1. Zn2SiO4 phase III: DFT-r2SCAN total magnetic moment per atom 0.0 μ_B/atom
2. Mo2NbY5O16 [P2/c]: DFT-PBEsol total magnetic moment per atom 0.0 μ_B/atom
3. MoNbCN [Pmm2]: DFT-r2SCAN total magnetic moment per atom 0.0 μ_B/atom
4. Cu6Cd3Sb4Se12 [R3]: DFT-r2SCAN total magnetic moment per atom 0.0 μ_B/atom
5. AlBe2Ir [Fm-3m]: DFT-PBEsol total magnetic moment per atom 0.0 μ_B/atom
6. Ru5CrB12 [P-6m2]: DFT-r2SCAN total magnetic moment per atom 0.0 μ_B/atom
7. NdB2C [Pbam]: DFT-r2SCAN (remark: 4f moments left out) total magnetic moment per atom 0.0 μ_B/atom
8. Al3Si5As3 [R3m]: DFT-r2SCAN total magnetic moment per atom 0.0 μ_B/atom
9. TiIr2Zn [Fm-3m]: DFT-r2SCAN total magnetic moment per atom 0.0 μ_B/atom
10. Ti8N7 [Fmmm]: DFT-r2SCAN total magnetic moment per atom 0.0 μ_B/atom
11. InAgZr [F-43m]: DFT-r2SCAN total magnetic moment per atom 0.0 μ_B/atom
12. Cu4MgLi7Ge3Si [P-43m]: r²SCAN+rVV10 total magnetic moment per atom 0.0 μ_B/atom
13. AlCu2Ca [P63/mmc]: DFT-r2SCAN total magnetic moment per atom 0.0 μ_B/atom
14. SrPtO3 [Cmcm]: DFT-HSE06 total magnetic moment per atom 0.0 μ_B/atom
15. Y3CO [C2]: DFT-r2SCAN total magnetic moment per atom 0.0 μ_B/atom
16. Ni3Na6Si46 [Pm-3]: DFT-HSE06 total magnetic moment per atom 0.0 μ_B/atom
17. cubic Cu2O4Se: r²SCAN+U total magnetic moment per atom 0.1 μ_B/atom; vs experiment: saturation moment per atom 0.1429 μB (single crystal, 2 K, SQUID magnetometry)
18. HgGeF6 [P42/m]: DFT-r2SCAN total magnetic moment per atom 0.0 μ_B/atom
19. Tc3BaN6 [P-62m]: DFT-r2SCAN total magnetic moment per atom 0.0 μ_B/atom
20. Hg2Tl3 [I-43d]: DFT-r2SCAN total magnetic moment per atom 0.0 μ_B/atom
21. Co10FeB3 [Fm-3m]: DFT-r2SCAN total magnetic moment per atom 1.2 μ_B/atom
22. Bi2Sc [P4/nmm]: DFT-r2SCAN total magnetic moment per atom 0.0 μ_B/atom
23. AlSrBaSbO6 [F-43m]: DFT-r2SCAN total magnetic moment per atom 0.0 μ_B/atom
24. ZrPb2Tl2Te5 [P41]: r²SCAN+rVV10 total magnetic moment per atom 0.0 μ_B/atom